Simulation summary

According to r2SCAN meta-GGA, vanadium at a substitutional site in hcp In (1 of 36 replaced) (remark: doubtful: it includes the strain energy of another functional's geometry) has a ΔE_sub of 0.90 eV.

According to DFT-LDA, Pb on the In site in CaIn2 (#63) (25% Pb-doped, under +1% (10-10) epitaxial strain) has a density of states N(E) averaged over approximately EF ± 0.4 eV of 0.410 states/eV per atom.

At the GGA-PBE level, the (001) surface of rock-salt HfC (Fm-3m) (18.4 Å film) shows a density of states N(E) averaged over approximately EF ± 0.2 eV of 0.122 states/eV per atom.

According to GGA-PBE, BaFe2P2O8 (#2) has a max. atomic spin moment ms of 3.578 μ_B. Measurements on BaFe2P2O8 (R-3) find an ordered moment of 5 μB (for Fe, powder neutron diffraction).

According to GGA-PBEsol, SnSi4C5 (#156) has a computed largest Eg near the Fermi energy of 0.671 eV and a computed energy gap between occupied and unoccupied states of 0.671 eV.

At the GGA-PBEsol level, a neutral vacancy on the N sublattice in spinel Hf3N4 (28-atom supercell) shows an average displacement of first-nearest-neighbor atoms away from the defect site of 0.065 angstrom and a maximum host-atom displacement Δr_max of 0.100 angstrom.

At the GGA-PBE level, the (001) surface of ZrAgGe (I4/mmm) (14.3 Å film) shows a computed band gap of 0.00 eV.

According to GGA-PBEsol, a neutral H interstitial defect in wurtzite SiC (48-atom supercell) has a net spin magnetisation per cell of 1 μ_B.

At the HSE06 hybrid DFT level, a freestanding sheet of HfPtS4 shows an electron affinity (EA) of 4.50 eV.

At the GGA-PBEsol level, CaV2O6(110) (#12) (slab thickness = 10.4 Å) shows an IP of 7.28 eV.

At the HSE06@PBE level, B on the Si site in SiO2 (#140) (1 of 8 replaced) shows a computed largest Eg near the Fermi energy of 5.818 eV, a computed energy gap between occupied and unoccupied states of 1.194 eV, a net spin magnetisation per cell of 0.995 μ_B and a max. atomic spin moment ms of 0.131 μ_B. Experimentally, undoped SiO2 (quartz, P3121) has a band gap of 9.0 eV (approximate).

At the r2SCAN meta-GGA level, CdH2 (#225) shows a V/N of 10.8 Å^3/atom.

According to PBE+D3, a freestanding sheet of monoclinic InSe (number of layers: 1) has a computed band gap of 1.72 eV. As measured, InSe (gamma, layered, R3m) has an optical gap of 1.69 eV (few layers, 3 layers, 300 K, photoluminescence).

At the r2SCAN+rVV10+SOC level, PbSnSe2 (R-3m) (remark: doubtful: it includes the strain energy of another functional's geometry) shows a formation energy per atom of -0.50 eV per atom.

At the GGA-PBEsol level, ZnSiO3(001) (#12) (slab thickness = 22.1 Å) shows an E_surf of 0.76 J m-2.

According to r2SCAN meta-GGA, HfTi3 (Imm2) has a V/N of 18.6 Å^3/atom.

According to WC, AgCuCd (#74) has a density of states N(E) averaged over approximately EF ± 0.4 eV of 0.342 states/eV per atom.

According to PW91, TaWS2Se2 (#156) has a density of states N(E) averaged over approximately EF ± 0.4 eV of 0.347 states/eV per atom.

According to GGA-PBE, NiFe(100) (#12) (slab thickness = 4.1 Å) has a mean nearest-neighbour (NN) spacing of 2.424 angstrom, a separation of the film's two opposite outermost atomic planes of 2.025 angstrom and a smallest interatomic separation of 2.417 angstrom.

At the GGA-PBEsol level, Al substituting for Si (site 2 of 2) in HfZrSi2O8 (I-4m2) (1 in 6) shows a ΔE_sub of 2.86 eV.

According to GGA-PBE, GeSi2N4(010) (#11) (slab thickness = 4.5 Å) has an IP of 5.92 eV.

According to PET-MAD-S 1.6 (machine-learned potential), TiTaRe2(110) (#225) (slab thickness = 6.7 Å) has an E_surf of 3.37 J m-2.

According to GGA-PBEsol, K3NaAg8S6 (#8) has an excess enthalpy over a mechanical mixture of C2/m K2Ag4S3 and C2/m Na2Ag4S3 of 6.69 meV per atom.

According to PBE0, Pb on the In site in InP (#119) (-0.5% biaxial strain in the (001) plane, 1/16 doping) has a computed largest Eg near the Fermi energy of 0.473 eV and a max. atomic spin moment ms of 0.062 μ_B. Experiment gives undoped InP (zincblende, F-43m) a band gap of 1.42 eV.

At the MACE-MPA-0 (machine-learned potential) level, AlB2N2P (#44) (remark: without LO-TO splitting) shows a highest phonon wavenumber at q = 0 (without LO–TO splitting) of 776 cm⁻¹.

At the vdW-DF-cx level, HfSn2S5Se (#8) shows an effective mass of electrons of 0.67 m0.

At the r2SCAN meta-GGA level, Cl substituting for O (site 3 of 4) in YBCO (YBa2Cu3O7) (14.3% Cl) shows a mean distance between the dopant and its 2 nearest neighbours of 2.375 angstrom and an atomic volume change ΔΩ/Ω0 of 17.80 %.

According to GGA-PBEsol, wurtzite CdTe (P63mc) has a computed band gap of 0.54 eV. Experimentally, CdTe (P63mc) has a band gap of 1.47 eV (film, UV-Vis absorption).

At the GGA-PBEsol level, the (001) surface of β-TaNO (P21/c) (10.2 Å film) shows an IP of 6.96 eV.

At the r2SCAN+D3(BJ) level, a freestanding sheet of Sb4S3Se3 (#31) (2 layers thick) shows a mean nearest-neighbour (NN) spacing of 2.553 angstrom, a thickness d from the bottommost to the topmost atom of 11.12 angstrom and a mean spacing of neighbouring layers of 5.963 angstrom.

At the r2SCAN meta-GGA level, Rh2SbSe8 (#2) (remark: doubtful: it includes the strain energy of another functional's geometry) shows an excess enthalpy over a mechanical mixture of R-3 Rh3Se8 and R-3 Sb3Se8 of 36.54 meV per atom.

At the GGA-PBE level, PdAu2(001) (#63) (slab thickness = 10.3 Å) shows an E_surf of 1.16 J m-2.